With DFT-r2SCAN, we obtain for HgInNb4Ti2 (space group Pmmm) a D_calc of 8.90 g/cm3, a decomposition energy ΔE_d (compound minus competing phases) of 71 meV atom⁻¹ and a N(E_F) of 1.22 per eV per atom.

With r2SCAN+rVV10, we obtain for Bi2CsS4Tl (space group P2/m) a formation energy per atom of -0.71 eV atom⁻¹.

With r2SCAN+rVV10, we obtain for CN2Na2 (space group C2/m) (remark: without LO-TO splitting) an ω_max(Γ) of 2051 cm^-1.

With r2SCAN+rVV10, we obtain for Na2SiTe4Zn (space group C2) a decomposition energy ΔE_d (compound minus competing phases) of 39 meV atom⁻¹.

Calculations on La3Th (space group I4/mmm) with r2SCAN+rVV10 yield a formation energy per atom of 0.05 eV atom⁻¹.

Calculations on Na2O (space group Fm-3m) with DFT-r2SCAN yield an average volume per atom of 14.0 A^3/atom. Measurements on it find a volume of 14.25 Å³/atom (diffraction).

With DFT-r2SCAN, we obtain for KAl2Ge (space group P4/nmm) a D_calc of 2.99 g/cm3, a decomposition energy ΔE_d (compound minus competing phases) of 64 meV atom⁻¹, a cohesive energy of 3.12 eV atom⁻¹ and a N(E_F) of 0.25 per eV per atom.

With DFT-PBEsol, we obtain for BeCuLiPd (space group P4/nmm) a formation energy per atom of -0.33 eV atom⁻¹.

With DFT-r2SCAN, we obtain for Nb2Pd2Ta (space group I4/mmm) a signed spin polarisation of the current (majority +, minority −) of 0.0 %, a smallest principal plasma frequency of 3.66 eV, a largest principal plasma frequency of 5.69 eV, a bulk resistivity times mean free path, ρ_0λ of 9.5 10⁻¹⁶ Ω m², a ρλ figure of merit along the optimum axis of 7.7 10⁻¹⁶ Ω m² and a worst-axis ρλ product of 18.6 10⁻¹⁶ Ω m².

With r2SCAN+rVV10, we obtain for YRh3Ga2 (space group P6/mmm) a net magnetic moment μ of 0.00 μB per atom.

With rev-vdW-DF2, we obtain for AuBr2Cl2I (space group P-1) an average volume per atom of 30.1 A^3/atom.

Calculations on KSe4Th (space group Cmmm) with r2SCAN+rVV10 yield a flat-surface solar absorptance of 58 %, a plasmonic figure of merit −ε′/ε″ at 633 nm of 0.90 and a reflectivity at 633 nm of 43 %.

Calculations on YBr3(ClO2)2 (space group C2/m) with r2SCAN, of the electrons alone yield a double refraction of 0.530 and a refractive index of 1.860.

With linear response in PBEsol, we obtain for Th2PoTe (space group P4/mmm) a dimensionless e-ph coupling constant of 0.10.

With a symmetry test for polarity (on r2SCAN's structure), we obtain for Pb2DyTaO6 (space group Pnma) an intrinsic ferroelectric switching field E_sw of 0.0 MV/cm.

With r2SCAN+rVV10, we obtain for Li2CdGeO4 (space group Pmn21) a net magnetic moment μ of 0.00 μB per atom.

With DFT-r2SCAN, we obtain for Ag2Br4Hg (space group I-4) a D_calc of 5.50 g/cm3, a decomposition energy ΔE_d (compound minus competing phases) of 31 meV atom⁻¹ and a cohesive energy of 2.12 eV atom⁻¹.

With DFT-HSE06, we obtain for Cu2KNbSe4 (space group Ama2) a calculated min. direct gap of 2.25 eV.

With r2SCAN, averaged at 300 K, we obtain for GaLa3O6 (space group Cmc21) an average hole effective mass of 4.65 m_e.

Calculations on Ba3SnSi2O9 (space group C2/c) with r2SCAN+rVV10 yield a net magnetic moment μ of 0.00 μB per atom.

Calculations on AuCsRb (space group C2/m) with r2SCAN, for the best-conducting or the mean polarisation (remark: above a zero of ε1 at 1.81 eV that is too damped to count) yield a lowest plasmon excitation energy (polarization-averaged or polarized along the best-conducting direction) of 4.49 eV.

Calculations on Nb2PTe2 (space group R-3m) with r2SCAN+rVV10 yield a largest principal plasma frequency of 4.17 eV and a range of the plasma energy ħω_p over all directions (highest minus lowest) of 2.91 eV.

Calculations on TaS3 (space group P21/m) with r2SCAN+rVV10 yield a D_calc of 6.37 g/cm3, a decomposition energy ΔE_d (compound minus competing phases) of 46 meV atom⁻¹, a cohesive energy of 5.31 eV atom⁻¹ and a N(E_F) of 0.23 per eV per atom. As measured, TaS3 (monoclinic, P21/m) has a density of 6.2 g/cm³ (X-ray diffraction).

Calculations on AgBeF4K (space group I-4) with r2SCAN+rVV10 yield an average volume per atom of 14.5 A^3/atom.

Calculations on S3Sr (space group Aea2) with DFT-r2SCAN yield a net magnetic moment μ of 0.00 μB per atom.

With DFT-r2SCAN, we obtain for Na3Mg (space group Pm-3m) a calculated energy gap of 0.00 eV.

With DFT-HSE06, we obtain for BaFeO2F (space group P4/mmm) a calculated min. direct gap of 2.90 eV.

With r2SCAN+rVV10, we obtain for BiI2S2Sb (space group Pmn21) a net magnetic moment μ of 0.00 μB per atom.

Calculations on B2F7Ga (space group P1) with r2SCAN+D4 yield a calculated energy gap of 5.91 eV.

With DFT-r2SCAN, we obtain for CaRhSi2 (space group Cmcm) a formation energy per atom of -0.78 eV atom⁻¹.

With DFT-r2SCAN, we obtain for CaNi4Si (space group P-6m2) an average volume per atom of 13.6 A^3/atom.

With DFT-r2SCAN, we obtain for RuSi2Tc (space group Fm-3m) a D_calc of 8.45 g/cm3, a decomposition energy ΔE_d (compound minus competing phases) of 44 meV atom⁻¹, a cohesive energy of 6.02 eV atom⁻¹ and a N(E_F) of 0.50 per eV per atom.